ReAsF [P-6m2], at 1.5 gigapascals / rev-vdW-DF2 (remark: doubtful: the cell isn't fully relaxed) / average volume per atom: 15 Å³ per atom
ZrCr2MoN4 [P3m1] / PET-OMat-S (machine-learned potential) (remark: not the ground state) / average volume per atom: 10 Å³ per atom
ThNi2 [Fd-3m] / SevenNet-0 (machine-learned potential) / average volume per atom: 16 Å³ per atom [measured: ThNi2 (P6/mmm): volume 17.47 Å³/atom (diffraction)]
matlockite-type PbFI / WC (remark: doubtful: it relaxed to a cell whose proportions differ from the given one's by over 8%) / average volume per atom: 26 Å³ per atom [measured: volume 26.33 Å³/atom (293 K, diffraction)]
SrSc2ZrO6 [P4/mmm] / SevenNet-0+D3(BJ) (machine-learned potential) / average volume per atom: 13 Å³ per atom
LaNi3B2 [P6/mmm] / r2SCAN meta-GGA / average volume per atom: 12 Å³ per atom
ordered Ga0.5In0.5Co3N [P4/mmm] / PET-OMat-S (machine-learned potential) / average volume per atom: 11 Å³ per atom
PbSiO4 [Cmmm] / DFT-LDA / average volume per atom: 11 Å³ per atom
anatase titanium dioxide, (001) plane strained biaxially by -1.5% / CHGNet 0.3.0+D3(BJ) (machine-learned potential) / average volume per atom: 11 Å³ per atom [measured: unstrained TiO2 (I41/amd): volume 11.36 Å³/atom (diffraction)]
MgZn4O5 [I-4m2], +3% biaxial strain in the (110) plane / rigid-ion Morse (force field) / average volume per atom: 12 Å³ per atom
NbN (niobium nitride) [P6_3mc] / PET-MAD-S 1.6 (machine-learned potential) / average volume per atom: 13 Å³ per atom [measured: NbN (Fm-3m): volume 10.52 Å³/atom (diffraction)]
ordered Ge0.5Si0.5O2 [C2], at 3 gigapascals / DFT (PBE) / average volume per atom: 14 Å³ per atom